Calculated properties

DFT-PBEsol predicts that Y2Ir6B (Fm-3m, no. 225) (-2% isotropic strain within the (001) plane) has an atomic volume of 14.7 A^3/atom. DFT (r2SCAN) predicts that MoNi5Al4 (P4/mmm) (+0.5% biaxial strain in the (001) plane) has an atomic volume of 12.0 A^3/atom. DFT-PBEsol gives Mo (Pm-3n, no. 223) an atomic volume of 15.5 A^3/atom. In experiments on Mo (Im-3m), the volume is 15.58 Å³/atom (diffraction). DFT-PBEsol predicts that K2BaIrO5 (Immm, no. 71) (under 2 GPa pressure) has an atomic volume of 15.2 A^3/atom. r²SCAN+SOC gives Ta2Nb7 (C2/m, no. 12) (under 2 GPa pressure) an atomic volume of 17.8 A^3/atom. MACE-MPA-0 (machine-learned potential) predicts that PbNiO3 (Pm-3m, no. 221) has an atomic volume of 11.8 A^3/atom. DFT-PBEsol gives SrCu2GeS4 (P3221, no. 154) an atomic volume of 20.1 A^3/atom. In the lab, SrCu2GeS4 (P32) shows a volume of 20.81 Å³/atom (diffraction). DFT-PBEsol predicts that Ba2PbSi2O7 (I4/mmm, no. 139) (under 10 GPa pressure) has an atomic volume of 11.5 A^3/atom. DFT (r2SCAN) gives Pb2Cr3As2O2 (I-4m2, no. 119) (-1% isotropic strain within the (001) plane) (remark: doubtful: it relaxed to a cell whose proportions differ from the given one's by over 8%) an atomic volume of 17.2 A^3/atom. DFT (LDA) predicts that CS2 (P42/mnm) (at 1.5 GPa) has an atomic volume of 20.4 A^3/atom. PET-OMat-S (machine-learned potential) predicts that Cs2LiCoI6 (P-3m1, no. 164) has an atomic volume of 41.4 A^3/atom. PET-OMat-S (machine-learned potential) gives Ti5Ru3 (P4/mmm, no. 123) (+0.8% isotropic strain within the (100) plane) an atomic volume of 15.3 A^3/atom. PET-OMat-S (machine-learned potential) predicts that GeSi6C7 (Imm2) has an atomic volume of 10.7 A^3/atom. DFT-PBEsol gives Ag5Al3 (P3m1, no. 156) an atomic volume of 16.4 A^3/atom. GFN1-xTB (tight binding) predicts that In4GaP4Bi (R3m, no. 160) has an atomic volume of 28.1 A^3/atom. DFT-PBEsol gives InGaBi2 (C2/m, no. 12) an atomic volume of 27.1 A^3/atom. SCAN predicts that HgO (P63mc, no. 186) has an atomic volume of 17.5 A^3/atom. When HgO (Imm2) is measured, the volume is 16.13 Å³/atom (diffraction). DFT (r2SCAN) predicts that Pt2Ni (P-3m1, no. 164) has an atomic volume of 14.2 A^3/atom. SevenNet-l3i5 (machine-learned potential) predicts that AuPdSn4 (I-4m2, no. 119) has an atomic volume of 24.1 A^3/atom. vdW-DF3-opt2 predicts that PtAgSn6 (R-3, no. 148) has an atomic volume of 25.4 A^3/atom. optPBE-vdW gives PdGeS (Pca21, no. 29) an atomic volume of 17.9 A^3/atom. PBE0 predicts that Sc2O2Se (Immm) has an atomic volume of 16.6 A^3/atom. MACE-MPA-0 (machine-learned potential) gives SrNiCuSi (P63mc) (-0.8% uniaxial strain along [11-20]) an atomic volume of 19.3 A^3/atom. GAM predicts that CuPS3 (P42/mnm) has an atomic volume of 22.6 A^3/atom.